| Crystal | Space group | Case | Method | Result | measured |
|---|---|---|---|---|---|
| β-BMo | - | under biaxial strain of +3.6% in the (100) plane | revTPSS | cell volume per atom 10.7 Å^3/atom | unstrained BMo (I41/amd): volume = 10.23 Å³/atom (diffraction) |
| tetragonal GePt4Si3Ti4 | I-42m | - | DFT (r2SCAN) | lowest zone-centre optic mode frequency (negative when imaginary) 111.6 1/cm; average lattice thermal conductivity at 300 K 23.30 W/m·K; in-plane (⊥ c) lattice thermal conductivity at 300 K 23.98 W/m·K; c-axis lattice thermal conductivity at 300 K 21.94 W/m·K; average κL at 300 K (isotopically pure) 23.92 W/m·K | - |
| monoclinic Hf2Se6Ti | C2/m | - | r²SCAN+rVV10 | volumetric mass density 6.687 g/cc; average nearest-neighbor distance 2.609 Å; unit cell dimension a 13.89 Å; lattice constant b 3.693 Å; cell parameter along the c axis 8.879 Å; lattice parameter β (conventional cell) 106.6 ° | - |
| cubic AsAuPt6 | Fm-3m | - | hybrid DFT (HSE06) | E_f -0.03 eV per atom | - |